Compound & Space group & Theory & V$_{MLIP}$ (MLIP-relaxed geometry, not DFT-relaxed) [Å³ per atom] & E$_{f}$ (MLIP energy and geometry, not DFT-relaxed) [eV per atom] & MLIP energy above competing phases (MLIP-relaxed structure, no DFT relaxation) [meV atom⁻¹] & expt. \\
\hline
LaMnAlO4 & Pnma & a learned potential, on a structure that the potential relaxed and DFT didn't & 11.42 & -3.022 & 246 & - \\
Ti$_{5}$Pt$_{3}$C & P6$_{3}$/mcm & a learned potential, on a structure that the potential relaxed and DFT didn't & 14.44 & -0.847 & 37 & - \\
Ag5S3 & I4/m & a learned potential, on a structure that the potential relaxed and DFT didn't & 19.72 & -0.016 & 53 & - \\
TaCo$_{2}$B & Cmcm & a learned potential, on a structure that the potential relaxed and DFT didn't & 10.62 & -0.464 & -4 & - \\
Cu$_{3}$VS$_{3}$ & R$\bar{3}$ & a learned potential, on a structure that the potential relaxed and DFT didn't & 15.43 & -0.489 & 109 & - \\
NiSiTe3 & R-3 & a learned potential, on a structure that the potential relaxed and DFT didn't & 24.62 & -0.142 & 77 & - \\
copper monoxide (CuO) & Pbam & a learned potential, on a structure that the potential relaxed and DFT didn't & 10.24 & -0.730 & 34 & CuO (C2/c): volume = 10.13 Å³/atom (diffraction), formation enthalpy = -157 kJ/mol (298 K) \\
Ni$_{2}$Pd$_{9}$ZnSe$_{2}$ & P4/mmm & a learned potential, on a structure that the potential relaxed and DFT didn't & 14.92 & -0.220 & 47 & - \\